Calculated properties

We ran SevenNet-0 (machine-learned potential) on ordered MgS0.8Te0.2 (I-4m2) ((001) in-plane biaxial strain of +1.5%) and found that its lowest optical-branch frequency at the BZ center (negative for an imaginary mode) is 53.64 cm⁻¹.

We ran AM05 on TaPd (P4/mmm) and found that its lowest optical-branch frequency at the BZ center (negative for an imaginary mode) is 132.5 cm⁻¹.

When SnPb3F4Br4 (Cm) (uniaxial strain ε = -0.8% along [010]) is calculated with rVV10, the lowest optical-branch frequency at the BZ center (negative for an imaginary mode) is 31.13 cm⁻¹.

When Cs6Te2SeS (P3) is calculated with r2SCAN meta-GGA, the lowest optical-branch frequency at the BZ center (negative for an imaginary mode) is 39.80 cm⁻¹, the mean electronic dielectric constant ε∞ is 3.653, the mean long-wavelength refractive index is 1.911 and the birefringence Δn (ne − no) is 0.034.

We ran PET-OMat-S+D3(BJ) (machine-learned potential) on Sn2PtS4Se2 (C2/m) (+1% biaxial strain in the (100) plane) and found that its lowest optical-branch frequency at the BZ center (negative for an imaginary mode) is 54.17 cm⁻¹.

We ran r2SCAN meta-GGA on K2ZrTeO6 (Fm-3m) and found that its lowest optical-branch frequency at the BZ center (negative for an imaginary mode) is 143.6 cm⁻¹, its mean electronic dielectric constant ε∞ is 3.955, its mean long-wavelength refractive index is 1.989 and its birefringence Δn (ne − no) is 0.000.

We ran r2SCAN meta-GGA on Au3Sn6BiSb2 (C2/m) (ε = +1.5% along [001], all other strain components zero) and found that its lowest optical-branch frequency at the BZ center (negative for an imaginary mode) is 40.28 cm⁻¹.

When BaLa2Hg3 (P4/mmm) is calculated with DFT (PBEsol), the lowest optical-branch frequency at the BZ center (negative for an imaginary mode) is 37.84 cm⁻¹.

We ran HSE06 hybrid DFT on Nb4Pt (Fmmm) and found that its lowest optical-branch frequency at the BZ center (negative for an imaginary mode) is 54.48 cm⁻¹.

We ran PBEsol+D3(BJ) on burnt lime (CaO) (+5.4% shear deformation between [110] and [001]) and found that its lowest optical-branch frequency at the BZ center (negative for an imaginary mode) is 286.6 cm⁻¹, its mean electronic dielectric constant ε∞ is 3.896 and its mean long-wavelength refractive index is 1.974. Measurements on unstrained CaO (Fm-3m) find an electronic permittivity of 3.28 (square of refractive index, labelled sodium D line). Measurements on unstrained CaO (lime, Fm-3m) find a refractive index of 1.84 (average index).

We ran r2SCAN meta-GGA on M-type lutetium orthotantalate ((001) in-plane biaxial strain of -0.8%) and found that its lowest optical-branch frequency at the BZ center (negative for an imaginary mode) is 108.4 cm⁻¹, its mean electronic dielectric constant ε∞ is 4.429 and its mean long-wavelength refractive index is 2.105. Experimentally, unstrained LuTaO4 (M'-type fergusonite, P2/a, P2/c) has an electronic permittivity of 4.18 (ceramic, 300 K, infrared reflectivity fit).

When ordered Cd0.2Zn0.8Te (P3m1) (biaxially strained by +2% in the (0001) plane, cell otherwise fixed) is calculated with r2SCAN meta-GGA, the lowest optical-branch frequency at the BZ center (negative for an imaginary mode) is 15.82 cm⁻¹, the mean electronic dielectric constant ε∞ is 7.688 and the mean long-wavelength refractive index is 2.773.

When ordered Sc0.875In0.125N (I4/mmm) is calculated with r2SCAN meta-GGA, the lowest optical-branch frequency at the BZ center (negative for an imaginary mode) is 143.1 cm⁻¹, the lattice thermal conductivity (κxx + κyy + κzz)/3 at room temperature is 18.43 W/m·K, the lattice thermal conductivity perpendicular to the c axis at room temperature is 19.78 W/m·K, the lattice thermal conductivity in the c direction at room temperature is 15.74 W/m·K and the directionally averaged lattice thermal conductivity at room temperature without isotope scattering is 18.45 W/m·K.

We ran SevenNet-l3i5 (machine-learned potential) on Hf2TiZr6Ag3 (Cmmm) (+1.5% biaxial strain in the (001) plane) and found that its lowest optical-branch frequency at the BZ center (negative for an imaginary mode) is 65.33 cm⁻¹.

We ran DFT (PBEsol) on BaSrAsI (R3m) and found that its lowest optical-branch frequency at the BZ center (negative for an imaginary mode) is 57.27 cm⁻¹.

When ordered W0.25Mo0.75S2 (P-6m2) is calculated with DFT-LDA, the lowest optical-branch frequency at the BZ center (negative for an imaginary mode) is 30.77 cm⁻¹.

We ran GAM on Li2TlSbBr6 (R-3) and found that its lowest optical-branch frequency at the BZ center (negative for an imaginary mode) is 27.86 cm⁻¹.

We ran r2SCAN meta-GGA on Ba4SeS5 (Cm) and found that its lowest optical-branch frequency at the BZ center (negative for an imaginary mode) is 44.61 cm⁻¹, its mean electronic dielectric constant ε∞ is 5.521 and its mean long-wavelength refractive index is 2.350.

When In2SnBi2 (C2/m) is calculated with r2SCAN meta-GGA, the lowest optical-branch frequency at the BZ center (negative for an imaginary mode) is 13.97 cm⁻¹.

We ran rVV10 on W2CSe2 (R-3m) and found that its lowest optical-branch frequency at the BZ center (negative for an imaginary mode) is 100.3 cm⁻¹.

We ran SevenNet-0 (machine-learned potential) on ZrSiC2 (R3m) and found that its lowest optical-branch frequency at the BZ center (negative for an imaginary mode) is 141.6 cm⁻¹.

We ran EAM (force field) on MgAg2Al2 (C2/m) ((001) in-plane biaxial strain of +3.6%) (remark: doubtful: it relaxed to a cell whose proportions differ from the given one's by over 8%) and found that its lowest optical-branch frequency at the BZ center (negative for an imaginary mode) is 17.80 cm⁻¹.

We ran DFT (PBEsol) on Pd2AuGaSn (P3m1) and found that its lowest optical-branch frequency at the BZ center (negative for an imaginary mode) is 51.16 cm⁻¹.

We ran r2SCAN meta-GGA on Al5InAs6 (P-31m) (uniaxial strain ε = -2% along [1-100]) and found that its lowest optical-branch frequency at the BZ center (negative for an imaginary mode) is 52.00 cm⁻¹.